{"formula": "AlB5N6", "sg": "Amm2", "case": "at 4.5 GPa", "xc": "PBE+D3(BJ)", "maximum distance from N to its first-shell neighbors [Å]": 1.535, "ΔV/V0 [%]": -9.364}
{"formula": "SbNbAs2Cl2", "sg": "P3m1", "case": "on the lattice of SbNbP2Cl2", "xc": "LDA", "calculated energy gap [eV]": 0.0}
{"formula": "iron diiodide", "sg": "P-3m1, trigonal", "case": "+3% biaxial strain in the (0001) plane", "xc": "rev-vdW-DF2", "atomic volume [Å^3/atom]": 31}
{"formula": "indium monochloride", "sg": "Cmcm, orthorhombic", "xc": "MACE-MPA-0 (machine-learned potential)", "minimum optical phonon frequency ω_min at the Γ point (imaginary modes negative) [cm^-1]": 19.73}
{"formula": "Cu2FP", "sg": "P-4m2, tetragonal", "xc": "PET-MAD-S 1.6 (machine-learned potential)", "atomic volume [Å^3/atom]": 14}
{"formula": "3C-SiC", "sg": "F-43m", "case": "+1.5% biaxial strain in the (110) plane", "xc": "EDIP (force field)", "atomic volume [Å^3/atom]": 11, "lab value": "unstrained SiC (F-43m): volume = 10.35 Å³/atom (diffraction)"}
{"formula": "L10 iron palladium", "xc": "GGA-PBE", "remark": "without LO-TO splitting", "top zone-centre optical mode [cm^-1]": 234}
{"formula": "silver monochloride", "case": "2D sheet", "xc": "GGA-PBEsol", "enthalpy of formation [eV atom⁻¹]": -0.3}